Q: What does PET-OMat-S (machine-learned potential) give for SiO2 (space group P6222) (+1.5% biaxial strain in the (0001) plane, other dimensions held)?
A: The energy difference ΔE with respect to the unstrained lattice is 5.433 meV/atom and the average in-plane stress (σ_xx + σ_yy)/2 (tensile > 0) is 4.073 GPa.

Task: estimate the r2SCAN result for PtAg₃ (space group Pnnm, #58) (remark: doubtful: it includes the strain energy of another functional's geometry).
Answer: ΔH_f -0.03 eV/atom

Task: estimate the PBEsol result for Li₈PbO₆ (space group R3̄, #148) ((112̄0) plane strained biaxially by -3%, remaining dimensions unchanged) (remark: doubtful).
Answer: harmonic mean of the directional hole effective masses 1.375 m₀

Q: What does PBE+D3(BJ) give for W₂SSe₃ (space group P2/m, #10) (biaxially strained by -1% in the (001) plane)?
A: The energy difference ΔE with respect to the unstrained lattice is 3.150 meV/atom and the average in-plane stress (σ_xx + σ_yy)/2 (tensile > 0) is -2.576 GPa.

Q: What does r2SCAN give for Sr4Nb2O9 (space group P-3m1)?
A: The mean atomic volume is 15.4 Å^3/atom.

Q: What does r2SCAN give for LuIn₃ (space group Pm3̄m, #221)?
A: The mean atomic volume is 23.7 Å^3/atom.
As measured, it has a volume of 23.59 Å³/atom (diffraction).

Task: estimate the r2SCAN result for beta-Li2SO4 (space group P21/c) (-2.25% uniaxial strain along [010], other dimensions held).
Answer: effective mass of electrons 0.63 m₀

Q: What does LAK give for TiBrCl (space group Imma, #74) (remark: doubtful: it includes the strain energy of another functional's geometry)?
A: The ΔE relative to the P4/nmm configuration is -5.138 meV/atom.

Task: estimate the PBE+D3(BJ) result for AlN (space group F4̄3m, #216) (remark: doubtful: it includes the strain energy of another functional's geometry).
Answer: ΔH_f -1.47 eV/atom
When AlN (wurtzite, P63mc) is measured, the formation enthalpy is -318.4 kJ/mol (300 K).

Q: What does MACE-MPA-0 (machine-learned potential) give for WCr₃O₈ (space group Pm, #6) (biaxially strained by -1% in the (001) plane)?
A: The mean atomic volume is 11.3 Å^3/atom.

Q: What does WC give for fluorite CaF₂?
A: The bulk modulus B_0 is 86 GPa.
Measurements on it find a bulk modulus of 88 GPa (cubic, polycrystal, 293 K).

Q: What does r2SCAN+rVV10 give for MnI2 (space group C2/m)?
A: The VRH shear modulus G is 11.00 GPa, the VRH Young's modulus is 27.82 GPa, the highest spin magnetic moment among all atomic sites is 4.539 μ_B and the polycrystalline Poisson's ratio ν (Hill average) is 0.265.
Measurements on MnI2 (CdI2 type, P-3m1) find an ordered moment of 4.6 μB (for Mn, helimagnetic phase).

Task: estimate the PBEsol result for Pt₂ZnAg (space group P4/mmm, #123) (biaxially strained by -1% in the (001) plane) (remark: doubtful).
Answer: N(E) within ~0.2 eV of E_F 0.522 states/eV per atom, mean Fermi speed 5.173 10⁵ m/s and energy difference ΔE with respect to the unstrained lattice 2.215 meV/atom

Task: estimate the PBE result for Ta₄WC₅ (space group I4/m, #87) (uniaxial [001] strain of +3%) (remark: doubtful).
Answer: energy difference ΔE with respect to the unstrained lattice 15.31 meV/atom

Q: What does r2SCAN give for PbSn₃Se₈ (space group Cmmm, #65)?
A: The N(E) within ~0.4 eV of E_F is 0.411 states/eV per atom.

Q: What does HSE06@PBE give for Cd₄ZnTe₅ (space group Imm2, #44) ((001) plane strained biaxially by -3%, remaining dimensions unchanged)?
A: The theoretical E_g^dir is 1.615 eV.
When Cd0.8Zn0.2Te (alloy, F-43m) is measured, the optical gap is 1.57 eV (300 K, transmission cut-on energy, optical transmission).

Task: estimate the PBEsol result for Fe₂CoPt (space group P6̄m2, #187) (with the lattice vectors of Fe₂CoNi).
Answer: average nearest-neighbor distance 2.388 Å and average Pt-site bond length (12 nearest neighbors) 2.518 Å

Q: What does PBEsol give for Ba₂TiSnO₆ (space group P4/mmm, #123)?
A: The softest optical mode frequency at q = 0 (negative if unstable) is -248.8 cm-1 and the orientationally averaged electronic relative permittivity ε_r,∞ is 5.511.

Q: What does PW91 give for Ga₃Al₅As₈ (space group P3m1, #156) (P3m1-type order, 38% pairs of dissimilar atoms) (remark: doubtful: it includes the strain energy of another functional's geometry)?
A: The ΔH_f is -0.46 eV/atom.

Task: estimate the SevenNet-0 (machine-learned potential) result for PdNi (space group R3̄m, #166) (biaxially strained by +1.5% in the (0001) plane).
Answer: mean atomic volume 13.7 Å^3/atom

Q: What does MACE-MPA-0 (machine-learned potential) give for SnZr₅N₈ (space group R3̄m, #166) (remark: without LO-TO splitting)?
A: The top zone-centre optical mode is 602 cm-1.

Q: What does MACE-MPA-0 (machine-learned potential) give for SrAl2TiO6 (space group P4/mmm) (remark: without LO-TO splitting)?
A: The top zone-centre optical mode is 875 cm-1.

Task: estimate the HSE06@PBE result for Hg₂Al₃InSe₈ (space group C2, #5).
Answer: theoretical E_g^dir 2.141 eV

Task: estimate the PET-MAD-S 1.6 (machine-learned potential) result for Cu6S4SeTe (space group P3m1).
Answer: bulk modulus B_0 84 GPa

Q: What does SevenNet-l3i5 (machine-learned potential) give for BaSr₂MgGe₂O₈ (space group P3̄m1, #164)?
A: The mean atomic volume is 14.4 Å^3/atom.

Task: estimate the r2SCAN result for LaNbO4 (space group P21) (on the lattice of YNbO4) (remark: doubtful).
Answer: harmonic mean of the directional hole effective masses 2.339 m₀

Task: estimate the PBE result for MgZnW₂O₈ (space group P2, #3) (biaxially strained by +2% in the (001) plane).
Answer: theoretical band gap E_g 3.04 eV

Task: estimate the rev-vdW-DF2 result for PbSnSSe (space group Pm).
Answer: harmonic mean of the directional hole effective masses 0.390 m₀

Task: estimate the PBEsol result for WTiSi₂ (space group Pmc2₁, #26) (biaxially strained by +3% in the (001) plane).
Answer: maximum first-shell bond length around titanium 2.616 Å and ε_⊥ (normal to the (001) plane) -2.720 %

Q: What does PBE+D3(BJ) give for In₉Ga₃Se₆TeS₅ (space group P31m, #157) (biaxially strained by -2% in the (0001) plane)?
A: The mean atomic volume is 26.8 Å^3/atom.

Task: estimate the LDA result for Ba₂PdO₃ (space group Immm, #71).
Answer: mean atomic volume 16.6 Å^3/atom
In the lab, it shows a volume of 17.39 Å³/atom (diffraction).

Task: estimate the PBEsol result for Ge3N4 (space group P31c) (+3.6% uniaxial strain along [0001], other dimensions held) (remark: doubtful).
Answer: harmonic mean of the directional hole effective masses 1.501 m₀